Calculated properties

Formula, Space group, Method, Double refraction, Refractive index, measured
Y2Bi2O7, P21, "r²SCAN, of the electrons alone, at long wavelengths", 0.080, 2.257, -
NaRb2SbSeS3, Cm, "r²SCAN, of the electrons alone, at long wavelengths", 0.080, 1.994, -
magnesium molybdate, F-43m, "r²SCAN, of the electrons alone, at long wavelengths", 0.000, 1.427, "MgMoO4 (C2/m): refractive index 1.84 (powder, at 589 nm, greatest principal value, grain immersion in white light)"
Ruddlesden-Popper MnSr2O4, -, "PBEsol+U, of the electrons alone, at long wavelengths", 0.250, 2.504, -